Calculations on Al6 As1 Sb5 (space group Pm, monoclinic) with GGA-PBEsol yield a calculated smallest direct gap of 0.670 eV.
With HSE06@PBE, we obtain for ordered In0.5Ga0.5P0.5As0.5 (space group R3m, rhombohedral) ((0001) in-plane biaxial strain of -1%) a calculated smallest direct gap of 0.840 eV.
With LAK, we obtain for Cd1 S1 (space group P3m1, trigonal) a calculated smallest direct gap of 1.894 eV. Experiment gives Cd1 S1 (wurtzite, P63mc) a band gap of 2.42 eV (at Γ).
With B3LYP, we obtain for ordered Hg0.5Zn0.5Se0.25S0.25Te0.5 (space group P3m1, trigonal) ([0001] axis strained uniaxially by +3%) a calculated smallest direct gap of 0.818 eV.
With r²SCAN, we obtain for MgBi2SnO6 (space group Cm) (at 5 GPa) a calculated smallest direct gap of 3.444 eV.
With GGA-PBE, we obtain for CsCl-type CsAu a calculated smallest direct gap of 1.781 eV.
With LAK, we obtain for B1 F4 Li1 (space group Cmcm, orthorhombic) a calculated smallest direct gap of 8.764 eV.
With DFT-LDA, we obtain for rutile TiO2 a calculated smallest direct gap of 1.710 eV. Measurements on TiO2 (P42/mnm) find a smallest direct gap of 3.2 eV (rutile).
With HSE06@PBE, we obtain for Ag1 Li1 Na6 S4 (space group C2/m, monoclinic) ((010) in-plane biaxial strain of +2%) a calculated smallest direct gap of 3.461 eV.
With GGA-PBE, we obtain for ordered In0.2Ga0.2Al0.6N (space group R3m, rhombohedral) a calculated smallest direct gap of 1.192 eV.
With HSE06@PBE, we obtain for ordered Ga0.75Al0.25N (space group P3m1, trigonal) a calculated smallest direct gap of 3.654 eV. Measurements on Ga0.75Al0.25N (alloy, P63mc) find a band gap of 3.95 eV (film, 106 nm, 300 K, spectroscopic ellipsometry).
With PBE+D3(BJ), we obtain for 2H-GaS a calculated smallest direct gap of 1.588 eV. Experimentally, it has a smallest direct gap of 2.79 eV (powder, diffuse reflectance).